DFT results

With r2SCAN meta-GGA, we obtain for VNiSi (Pnma, #62) a highest mode slope of 4.1 cm-1/GPa, a highest mode Gruneisen parameter of 1.58, a least Gruneisen parameter of modes from 50 cm-1 of -0.4 and a bulk modulus of 169 GPa.

With r2SCAN+rVV10, we obtain for 1T-SiTe2 a highest mode slope of 4.9 cm-1/GPa, a highest mode Gruneisen parameter of 0.37, a least Gruneisen parameter of modes from 50 cm-1 of 0.37 and a bulk modulus of 25 GPa.

Calculations on cubic Mg2Si with r2SCAN meta-GGA yield a highest mode slope of 9.0 cm-1/GPa, a highest mode Gruneisen parameter of 1.84, a least Gruneisen parameter of modes from 50 cm-1 of 1.31 and a bulk modulus of 58 GPa. In experiments on Mg2Si (Fm-3m), the bulk modulus is 55 GPa.

With r2SCAN meta-GGA, we obtain for DyCo2Si2 (I4/mmm, #139) a highest mode slope of 5.6 cm-1/GPa, a highest mode Gruneisen parameter of 2.16, a least Gruneisen parameter of modes from 50 cm-1 of 1.12 and a bulk modulus of 159 GPa.

With r2SCAN meta-GGA, we obtain for Gd2CuO4 (Cmce, #64) a highest mode slope of 3.5 cm-1/GPa, a highest mode Gruneisen parameter of 0.75 and a bulk modulus of 128 GPa.

With r2SCAN meta-GGA, we obtain for Ti5Ga3 (P6_3/mcm, #193) a highest mode slope of 4.2 cm-1/GPa, a highest mode Gruneisen parameter of 1.63, a least Gruneisen parameter of modes from 50 cm-1 of -0.4 and a bulk modulus of 125 GPa.

Calculations on thortveitite-type Lu2Si2O7 with r2SCAN meta-GGA yield a highest mode slope of 5.0 cm-1/GPa, a highest mode Gruneisen parameter of 0.71, a least Gruneisen parameter of modes from 50 cm-1 of -2.0 and a bulk modulus of 157 GPa.

With r2SCAN meta-GGA, we obtain for Zr9Ni2P4 (P4/mbm, #127) a highest mode slope of 4.3 cm-1/GPa, a highest mode Gruneisen parameter of 1.78, a least Gruneisen parameter of modes from 50 cm-1 of 0.9 and a bulk modulus of 146 GPa.

Calculations on Cu6GeWS8 (P63mc) with r2SCAN meta-GGA yield a highest mode slope of 0.0 cm-1/GPa, a highest mode Gruneisen parameter of 0.00, a least Gruneisen parameter of modes from 50 cm-1 of -0.9 and a bulk modulus of 66 GPa.

Calculations on LiMnFeF6 (P321, #150) with r2SCAN+U yield a highest mode slope of 5.3 cm-1/GPa, a highest mode Gruneisen parameter of 0.68, a least Gruneisen parameter of modes from 50 cm-1 of -0.5 and a bulk modulus of 70 GPa.

Calculations on MgCd3Te4 (I-42m, #121) with r2SCAN+rVV10 yield a highest mode slope of 10.5 cm-1/GPa, a highest mode Gruneisen parameter of 1.72, a least Gruneisen parameter of modes from 50 cm-1 of -1.3 and a bulk modulus of 42 GPa.

With r2SCAN meta-GGA, we obtain for Y2Co3Al9 (Cmcm, #63) a highest mode slope of 4.6 cm-1/GPa, a highest mode Gruneisen parameter of 1.35, a least Gruneisen parameter of modes from 50 cm-1 of 1.0 and a bulk modulus of 119 GPa.

Calculations on ErV2Al20 (Fd-3m, #227) with r2SCAN meta-GGA yield a highest mode slope of 6.8 cm-1/GPa, a highest mode Gruneisen parameter of 1.55, a least Gruneisen parameter of modes from 50 cm-1 of 0.3 and a bulk modulus of 102 GPa.

Calculations on Y10RhAl3 (P6_3/mmc, #194) with r2SCAN meta-GGA yield a highest mode slope of 9.2 cm-1/GPa, a highest mode Gruneisen parameter of 2.05, a least Gruneisen parameter of modes from 50 cm-1 of 0.1 and a bulk modulus of 54 GPa.

Calculations on InGa3O6 (P-1) with r2SCAN meta-GGA yield a highest mode slope of 5.0 cm-1/GPa, a highest mode Gruneisen parameter of 1.11, a least Gruneisen parameter of modes from 50 cm-1 of -0.7 and a bulk modulus of 163 GPa.

Calculations on AgOF (P-1, #2) with r2SCAN meta-GGA yield a highest mode slope of -8.9 cm-1/GPa, a highest mode Gruneisen parameter of -0.11 and a bulk modulus of 18 GPa.